Within MACE-MPA-0 (machine-learned potential), Ta₂HfSi₃C₆ (space group No. 156) is found to have a bulk modulus B of 171 GPa.
N₂S₃O (space group No. 9) was studied in r2SCAN+D3(BJ), where its ΔHf equals 0.05 eV atom⁻¹.
Within PBEsol, AgSbSe2 (space group Pnma) (on the lattice of AgSbS2) is found to have a lowest optical phonon frequency at Γ (imaginary shown as negative) of -26.85 cm-1.
BaOBr (space group C2/m) was studied in rVV10 (remark: doubtful), where its hole effective mass (harmonic mean over directions) equals 5.137 m_e.
Mg₂Cd₃ZnS₆ (space group No. 115) was studied in r2SCAN, where its theoretical smallest direct gap equals 2.341 eV.
Within r2SCAN, TiCu₃ (space group No. 225) (remark: without LO-TO splitting) is found to have a maximum zone-center phonon frequency (no LO-TO splitting) of 274 cm-1.
Within PBEsol, RbNaTeCl₆ (space group No. 149) (-3.6% uniaxial strain along [1-100]) is found to have a theoretical energy band gap of 3.14 eV.
In the lab, SiC (F-43m) shows a cohesive energy of 6.34 eV per atom (β (cubic)). 3C-SiC was studied in AFQMC, where its crystal binding energy relative to isolated atoms equals 6.467 eV atom⁻¹.
TiNbCo10 (space group C2/m) was studied in LDA, where its theoretical energy band gap equals 0.00 eV.
ZrMoSe₃Te (space group No. 156) (at 4 GPa) was studied in BEEF-vdW, where its DOS within ~0.2 eV of EF equals 0.535 states/eV per atom.
Sc3In3Ga2N8 (space group P2/m) was studied in r2SCAN+D3(BJ)+SOC (remark: doubtful), where its hole effective mass (harmonic mean over directions) equals 0.492 m_e.
Pb₂GeSSe₅ (space group No. 156) was studied in HSE06, where its theoretical energy band gap equals 0.00 eV.
Within HSE06, Li2TlAsSe4 (space group I-42m) is found to have a cell volume per atom of 25.9 A^3/atom.
CrNi5 (space group Cmmm) was studied in optB88-vdW, where its net spin moment equals 0.30 μ_B/atom.
Within HSE06, AgLiCdSiS4 (space group I-4) is found to have a lowest optical phonon frequency at Γ (imaginary shown as negative) of 51.65 cm-1.
Within r2SCAN+D3(BJ), Te₄Sb₃AsCl₄ (space group No. 8) is found to have a hole effective mass (harmonic mean over directions) of 0.719 m_e.
Within r2SCAN, CaAuAgGe2 (space group I-4m2) is found to have a cell volume per atom of 20.3 A^3/atom.
When unstrained SrMg2N2 (P-3m1) is measured, a = 3.622, c = 6.359 Å. Within r2SCAN, SrMg₂N₂ (space group No. 164) (+2% biaxial strain in the (0001) plane) is found to have a unit-cell parameter a of 3.683 Å, a unit-cell edge length c of 6.282 Å, a calculated density of 3.696 g cm⁻³, an average nearest-neighbor distance of 2.304 Å, a distance from nitrogen to the closest atom in its first coordination shell of 2.188 Å and a longest N–X distance (X = first-shell neighbor) of 2.199 Å.
Within PET-MAD-S 1.6 (machine-learned potential), Y₂Rh₄AlGa₃ (space group No. 38) is found to have a G_VRH of 48.53 GPa, an E_VRH of 129.1 GPa, an ω_max(Γ) of the simulation cell of 363.7 cm-1, an alloy formation enthalpy from the I4/mmm parent compounds YRh₂Ga₂ and YRh₂Al₂ of -4.550 meV/atom, a polycrystalline Poisson's ratio ν (Hill average) of 0.330 and a longitudinal sound speed in the polycrystalline material of 4.953 km s⁻¹.
Within r2SCAN, Cu (space group Fm-3m) (-1% uniaxial strain along [001]) is found to have a resistivity–mean free path product in the basal plane of 6.540 10⁻¹⁶ Ω m², a c-axis resistivity scaling figure of merit (ρ0λ) of 6.570 10⁻¹⁶ Ω m², a strain energy per atom of 0.089 meV/atom and a uniaxial tensile stress (negative in compression) of -0.446 GPa.
Within PET-MAD-S 1.6 (machine-learned potential), SrAg₂SiS₃Se (space group No. 1) (remark: without LO-TO splitting) is found to have a maximum zone-center phonon frequency (no LO-TO splitting) of 504 cm-1.
Y₂Ni₂Ga (space group No. 71) (-0.75% biaxial strain in the (001) plane) was studied in r2SCAN, where its lowest optical phonon frequency at Γ (imaginary shown as negative) equals 124.9 cm-1.
ZnIn₂Te₂Se₂ (space group No. 5) was studied in rSCAN (remark: doubtful: it includes the strain energy of another functional's geometry), where its ΔHf equals -0.61 eV atom⁻¹.
Within r2SCANh, Hf₃Te₂SH₃Br₃ (space group No. 8) is found to have a theoretical energy band gap of 2.46 eV.